With DFT-LDA, we obtain for SrNiGeZn2 [Cmcm] (remark: doubtful) a density of states N(E) averaged over approximately EF ± 0.2 eV of 0.446 states/eV per atom.
With B3PW91, we obtain for SrNiSeO6 [P312, no. 149] (pressure: 2 GPa) a theoretical direct band gap of 3.364 eV.
Calculations on 8H-SiC (+1.5% axial strain in the [0001] direction) with r²SCAN (remark: without LO-TO splitting) yield a maximum zone-center phonon frequency (no LO-TO splitting) of 938 cm⁻¹. Measurements on unstrained SiC (3-layer polytype, F-43m) find a highest zone-centre phonon of 795 cm⁻¹ (Raman).
Calculations on Ag2HgSiS4 [I-42m, no. 121] with MS1 yield a CBM effective mass of 0.19 m₀.
Calculations on Ga3BP4 [Cm] with r²SCAN yield a CBM effective mass of 0.36 m₀.
Calculations on SnGeHfO6 [P312, no. 149] with RPA@r2SCAN yield a formation energy of -2.37 eV/atom.
With optB88-vdW+SOC, we obtain for V3Mn2Fe [P4/mmm] a net magnetization of 0.06 μB/atom.
Calculations on CoPtNiSi3 [R3m] with HSE yield a theoretical band gap of 0.00 eV.
Calculations on GeSn9 [R3m, no. 160] (biaxial ε∥ = +1.5%, (0001) plane) with HSE yield a theoretical band gap of 0.00 eV.
Calculations on Ba4SiGeO8 [Pmn2_1, no. 31] with rigid-ion Morse (force field) yield a softest optical mode frequency at q = 0 (negative if unstable) of -68.70 cm⁻¹.
With r²SCAN, we obtain for β-Nb2C a unit cell dimension a of 5.432 Å, a unit cell dimension c of 4.948 Å, a theoretical density of 7.795 g/cm³ and a mean nearest-neighbor separation of 2.188 Å. When it is measured, a = 5.417, c = 4.972 Å (hexagonal). When Nb2C (Fe2N type, P63/mmc) is measured, the density is 7800 kg/m³.
Calculations on BaO3 [Aea2] with r2SCAN+D3(BJ) yield a formation energy of -1.51 eV/atom.
With LAK, we obtain for Nb3Ir [Pm-3n] (remark: doubtful: it includes the strain energy of another functional's geometry) a formation energy of -0.54 eV/atom.
Calculations on InGa3N4 [Pm, no. 6] with GGA-PBEsol yield a formation energy of -0.40 eV/atom.
With GFN1-xTB (tight binding), we obtain for Al3PAs2 [P3m1] an elastic tensor component C44 of 26.39 GPa, a Poisson's ratio (Hill) of 0.303, a Vickers hardness (empirical model) of 4.688 GPa, a speed of sound (longitudinal, polycrystalline) of 5.708 km s⁻¹, an aggregate shear-wave velocity VS of 3.037 km s⁻¹ and a Debye temperature derived from elastic moduli of 363.2 K.
With DFT-LDA, we obtain for Li3MgSc4Pt4 [P-1, no. 2] (remark: doubtful: it includes the strain energy of another functional's geometry) a formation energy of -0.85 eV/atom.
Calculations on La2Pd3NiAl2 [P3m1, no. 156] with GGA-PBEsol yield a bulk resistivity at room temperature of 20.6 μΩ·cm.
Calculations on Sc2MoAl2Ga [C2/m, no. 12] (+5.4% shear, axes [010] and [100]) with r²SCAN (remark: without LO-TO splitting) yield a maximum zone-center phonon frequency (no LO-TO splitting) of 434 cm⁻¹.
With DFT-LDA, we obtain for Mg2Pb3S5 [R-3m, no. 166] (-2% axial strain in the [1-100] direction) a theoretical band gap of 0.00 eV.
Calculations on KAlH2 [Cmcm, no. 63] with HSE yield a theoretical direct band gap of 1.801 eV.
With WC, we obtain for FeCN2 [R-3m, no. 166] (remark: doubtful: it includes the strain energy of another functional's geometry) a formation energy of 0.07 eV/atom.
With HSE, we obtain for ScZrMn4 [F-43m, no. 216] (remark: doubtful) a softest optical mode frequency at q = 0 (negative if unstable) of 54.10 cm⁻¹.
Calculations on CaCrMnP2 [I-4m2, no. 119] with SCAN+rVV10 yield a theoretical band gap of 0.00 eV.
With r2SCANh, we obtain for InAl3PSb3 [Pmm2, no. 25] a theoretical band gap of 1.28 eV.
With HISS, we obtain for KAgC2 [P4/mmm, no. 123] a theoretical direct band gap of 4.011 eV.
Calculations on Ca2AuCuP2 [P-6m2, no. 187] (biaxial ε∥ = +0.5%, (10-10) plane) with GGA-PBEsol yield a softest optical mode frequency at q = 0 (negative if unstable) of 68.90 cm⁻¹.
With PBEsol+DMFT, we obtain for SrSc2TiO6 [P-3m1] (on the lattice of SrSc2HfO6) a maximum long-time d-shell magnetic moment in the paramagnetic phase of 0.000 μB and a largest instantaneous d-shell moment m_inst of 1.139 μB.
With r²SCAN, we obtain for TiCrNiAl [F-43m] (+2.4% uniaxial strain along [001], other dimensions held) a maximum local spin moment of 3.620 μB, a strain energy per atom of 4.482 meV atom⁻¹ and a stress along the uniaxial loading direction (positive for tension) of 4.141 GPa.
With HSE, we obtain for Al2CO [R-3m] (+0.75% biaxial strain in the (10-10) plane) a theoretical band gap of 1.65 eV.
With PET-OMAD-S (machine-learned potential), we obtain for InAl3P2As2 [Cm, no. 8] a softest optical mode frequency at q = 0 (negative if unstable) of 57.61 cm⁻¹.
Calculations on VRuSi [I4mm] (on the lattice of MoRuSi) with TM yield a density of states N(E) averaged over approximately EF ± 0.2 eV of 0.802 states/eV per atom and a mean Fermi velocity ⟨vF⟩ of 2.840 10⁵ m/s.
Calculations on MnPt5 [Cmmm, no. 65] (biaxial ε∥ = -2%, (010) plane) with r²SCAN yield a net magnetization of 0.89 μB/atom.